Simulation summary

| formula | space group | case | functional | result | experiment |
|---|---|---|---|---|---|
| AgAl | P4/mmm | - | GGA-PBE | atomic volume 17 Å³/atom | AgAl (R-3m): volume 17.18 Å³/atom (diffraction) |
| modderite (cobalt arsenide) | - | (001) slab, 11.7 Å film | DFT-LDA | density of electronic states g(E) within roughly 0.2 eV on either side of the Fermi level 0.532 states/eV per atom; largest on-site spin moment 0.001 μ_B | - |
| rocksalt magnesium selenide | - | (110) slab, 7.8 Å film | GGA-PBEsol | surface energy γ 0.8 J/m² | - |
| ZrSiC2 | R3m | (11-20) slab, 8.2 Å film | DFT-LDA | calculated band gap E_g 0.7 eV | - |